DFT results

| Formula | System | Theory | Theoretical minimum direct band gap [eV] | observed |
|---|---|---|---|---|
| half-Heusler SnNiZr | r2SCAN-optimized structure | CAM-B3LYP | 3.50 | smallest direct gap 1.0 eV (half-Heusler, single crystal, optical reflectivity with Kramers-Kronig analysis) |
| CdI2-type TiCl2 | - | r²SCANh | 2.32 | - |